First-principles data

DD-r²SCANH gives Au at the Mg position (Au_Mg) in InAgMg₂Se₄ (I-42m) (6.25% Au) a calculated widest DOS gap near the Fermi level EF of 1.303 eV, a M_tot per cell of 1 μ_B and a highest spin magnetic moment among all atomic sites of 0.245 μ_B. GW (G₀W₀@r²SCAN) predicts that neutral interstitial Zn (Znᵢ) in ZnCd₃Se₄ (P-43m) (32-atom cell) has a calculated widest DOS gap near the Fermi level EF of 1.304 eV and a calculated energy gap between occupied and unoccupied states of 1.304 eV. SCAN predicts that Lu at the Sr position (Lu_Sr) in Ca₃SrO₄ (Pm-3m) (1 in 4) (remark: doubtful: the moment doesn't fit the electron count, so bands are partly filled on this k-mesh) has a calculated widest DOS gap near the Fermi level EF of 3.878 eV and a calculated energy gap between occupied and unoccupied states of 0.000 eV. revPBE0 gives a neutral Sn antisite on the Si site (Sn_Si) (next to 2 Ge and 2 Si) in Si₂GeSn (I2₁2₁2₁) (32-atom cell) a calculated widest DOS gap near the Fermi level EF of 1.469 eV and a calculated energy gap between occupied and unoccupied states of 1.469 eV. sX-LDA gives 1T-TiS2 (P-3m1) a calculated widest DOS gap near the Fermi level EF of 0.359 eV and a calculated energy gap between occupied and unoccupied states of 0.359 eV. Experimentally, TiS2 (P-3m1) has a band gap of 0.3 eV (give or take 0.1, an indirect gap, at an unstated temperature, by angle-resolved photoemission, on a nearly stoichiometric sample). r²SCAN0 gives O at the F position (O_F) (5-fold site) in MnRbFrF₅ (Pmmm) (1 in 20) a calculated widest DOS gap near the Fermi level EF of 4.502 eV, a calculated energy gap between occupied and unoccupied states of 4.502 eV, a M_tot per cell of 1 μ_B and a highest spin magnetic moment among all atomic sites of 3.506 μ_B. DSH predicts that C substituting for Ge in GeSe2 (I-42d) (1 in 10) has a calculated widest DOS gap near the Fermi level EF of 2.998 eV and a calculated energy gap between occupied and unoccupied states of 2.998 eV. Experiment gives undoped GeSe2 (amorphous) an optical gap of 2.2 eV (optical absorption). hybrid DFT (HSE06) gives Li at the Mg position (Li_Mg) (site 2 of 2) in Zn₅Mg₂S₇ (R3m) (1 in 6) a calculated widest DOS gap near the Fermi level EF of 3.542 eV and a calculated energy gap between occupied and unoccupied states of 0.000 eV. hybrid DFT (HSE06) predicts that S at the O position (S_O) (site 1 of 4) in PbB₄O₇ (Pmn2₁) (1 in 28) has a calculated widest DOS gap near the Fermi level EF of 4.692 eV and a calculated energy gap between occupied and unoccupied states of 4.692 eV. hybrid DFT (HSE06) predicts that a neutral Y-on-In antisite (site 3 of 3) in Y2Sc3In3N8 (P-4m2) (32-atom cell) has a calculated widest DOS gap near the Fermi level EF of 1.849 eV and a calculated energy gap between occupied and unoccupied states of 1.849 eV. hybrid DFT (HSE06) predicts that Ru at the vanadium position (Ru_V) in V₂ZrO₇ (Pa-3) (1 in 8) (remark: doubtful) has a calculated widest DOS gap near the Fermi level EF of 1.187 eV and a calculated energy gap between occupied and unoccupied states of 1.187 eV. When undoped V2ZrO7 (Pa-3) is measured, the optical gap is 2.05 eV (ceramic, 298 K, UV-vis absorption). GW (G₀W₀@r²SCAN) gives Ag₂SrSeTe (P3m1) a calculated widest DOS gap near the Fermi level EF of 1.178 eV and a calculated energy gap between occupied and unoccupied states of 1.178 eV. CAM-B3LYP predicts that Al at the B position (Al_B) in Tl₃BS₃ (P2₁/m) (1 in 4) has a calculated widest DOS gap near the Fermi level EF of 3.893 eV and a calculated energy gap between occupied and unoccupied states of 3.893 eV. hybrid DFT (HSE06) gives Te at the S position (Te_S) in a sheet of BiInS (1 in 12) a calculated widest DOS gap near the Fermi level EF of 1.965 eV and a calculated energy gap between occupied and unoccupied states of 1.965 eV. SOGGA11-X gives a neutral Si antisite on the Zn site (Si_Zn) in Zn₂GeSi₂O₈ (C2/m) (39-atom cell) (remark: doubtful) a calculated widest DOS gap near the Fermi level EF of 4.022 eV. hybrid DFT (HSE06) gives In at the Al position (In_Al) (site 7 of 7) in Al₇As₅Sb₂ (R3m) (1 in 21) (remark: doubtful) a calculated widest DOS gap near the Fermi level EF of 1.168 eV.